First-principles data

tetragonal HfCs₂Br₅I [I4mm] (ε_[110] = -1%, uniaxial) was studied in DFT-r2SCAN, where its theoretical VBM–CBM gap equals 3.1 eV.
wolframite-type WZnO₄ (ε_[010] = +2%, uniaxial) was studied in r2SCAN+SOC, where its theoretical VBM–CBM gap equals 3.2 eV.
Within DFT-HSE06, tetragonal SnSi₃ [P4̄m2] (at 2 GPa) is found to have a theoretical VBM–CBM gap of 0.7 eV.
trigonal Cu₂BaSe₂ [P3̄m1] (same cell size and shape as SrCu₂Se₂) was studied in evGW0@PBEsol, where its theoretical VBM–CBM gap equals 1.4 eV. In the lab, Cu2BaSe2 (Pnma) shows an optical gap of 1.8 eV (roughly, at room temperature, by optical transmission and diffuse reflectance, on a polycrystal).
Within B1WC, trigonal TiCsO₆Cl [P312] (+2.4% biaxial (0001) strain at constant perpendicular cell length) is found to have a theoretical VBM–CBM gap of 2.5 eV.
Within DFT-HSE06, orthorhombic Rh₂Ni [Immm] is found to have a theoretical VBM–CBM gap of 0.0 eV.
hexagonal Pd₅Ru [P6̄2m] (ε_[112̄0] = +3%, uniaxial) was studied in DFT-HSE06, where its theoretical VBM–CBM gap equals 0.0 eV.
rhombohedral Bi₂Zn₃Sr₃AsH₃ [R3] was studied in DD-PBE0, where its theoretical VBM–CBM gap equals 1.2 eV.
Within DFT-PBEsol, hexagonal Hg₄AuZr [P6/mmm] is found to have a theoretical VBM–CBM gap of 0.0 eV.
orthorhombic GaNi₂La₂ [Immm] (same cell size and shape as Y₂Ni₂Ga) was studied in DFT-HSE06, where its theoretical VBM–CBM gap equals 0.0 eV.
tetragonal GeSi₃ [P4̄m2] (at 2 GPa) was studied in revPBE0, where its theoretical VBM–CBM gap equals 1.6 eV.
Eu2Rh4AsP3 [Amm2] was studied in HSEsol, where its theoretical VBM–CBM gap equals 0.0 eV.
Within HSE12, Y3AlC [Pm-3m] is found to have a theoretical VBM–CBM gap of 0.0 eV.
BaAg2TiF8 [P2/m] was studied in DFT-PBEsol, where its theoretical VBM–CBM gap equals 1.9 eV.
tetragonal Zn₄SSe₂Te [I4̄2m] (ε_[001] = -2%, uniaxial) was studied in r2SCAN0+SOC, where its theoretical VBM–CBM gap equals 3.2 eV.
Within optPBE-vdW, Re2CoSn3 [Cmmm] is found to have a theoretical VBM–CBM gap of 0.0 eV.
monoclinic Li₂KPO₃S [Cm] was studied in DFT-r2SCAN, where its theoretical VBM–CBM gap equals 5.4 eV.
Within rVV10, monoclinic Zr₃SnSeTe₇ [Pm] is found to have a theoretical VBM–CBM gap of 0.0 eV.
Within DFT-HSE06, hexagonal ZnTi₄C₂S [P6̄m2] (same cell size and shape as V₄ZnC₂S) is found to have a theoretical VBM–CBM gap of 0.0 eV.
Within HISS+SOC, rhombohedral Ge₃Si₅ [R3m] is found to have a theoretical VBM–CBM gap of 1.2 eV.
triclinic Sn₃GeRuP₄ [P1] was studied in DFT-HSE06, where its theoretical VBM–CBM gap equals 1.4 eV.
tetragonal Al₃P₂Sb [I4̄m2] (+2% [001] uniaxial strain, lateral dimensions fixed) was studied in WC, where its theoretical VBM–CBM gap equals 0.9 eV.
Within DFT-HSE06, orthorhombic AlGa₃PAs₃ [Pmm2] is found to have a theoretical VBM–CBM gap of 1.9 eV.
Within DFT-HSE06, rhombohedral Pb₇S₂Se₃Te₂ [R3m] is found to have a theoretical VBM–CBM gap of 1.1 eV.